First-principles data

Compound	Symmetry	Functional	Result	experimental value
Th2ZrS6	#189	DFT-HSE06	calculated minimum direct band gap 0.70 eV	-
Na3Ag2Cu(CN)6	#12	DFT-HSE06	calculated minimum direct band gap 3.01 eV	-
La4O4Se3	#38	DFT-HSE06	calculated minimum direct band gap 2.27 eV; density ρ 6.14 g cm⁻³; E_compound − E_competing phases -34 meV per atom	optical gap 1.9 eV (roughly, at an unstated temperature, by diffuse reflectance), density 6.18 g/cm³ (X-ray density)
CsBa2LuPa2O9	#164	DFT-HSE06	calculated minimum direct band gap 5.29 eV	-
Mg2CdAs2	#6	DFT-HSE06	calculated minimum direct band gap 0.79 eV	-
YCuTeS	#62	DFT-HSE06	calculated minimum direct band gap 1.70 eV	-
Sr2Mg2ON2	#166	DFT-HSE06	calculated minimum direct band gap 3.31 eV	-
RbK3Cl4	#229	DFT-HSE06	calculated minimum direct band gap 6.45 eV	-
CdMoTeO6	P-421m	DFT-HSE06	calculated minimum direct band gap 4.46 eV	band gap 3.59 eV (tetragonal)
TlSrI3	#161	HSEsol	calculated minimum direct band gap 4.35 eV; density ρ 4.84 g cm⁻³; E_compound − E_competing phases 24 meV per atom	-
delafossite copper scandium oxide	#166	r2SCANh	calculated minimum direct band gap 3.29 eV; density ρ 4.60 g cm⁻³; E_compound − E_competing phases 0 meV per atom	optical gap 3.88 eV (3-layer polytype, powder, UV-vis absorption spectra)
Na4WO5	#2	DFT-PBE	calculated minimum direct band gap 3.42 eV	-
BaFe4O7	#149	r2SCAN+U	calculated minimum direct band gap 2.35 eV	-
Li4Ca3Si2N6	#12	DFT-r2SCAN	calculated minimum direct band gap 2.84 eV	-
NaCu3TiS4	#215	DFT-HSE06	calculated minimum direct band gap 3.15 eV	-
Ba2HfSnO6	#139	DFT-HSE06	calculated minimum direct band gap 5.53 eV	-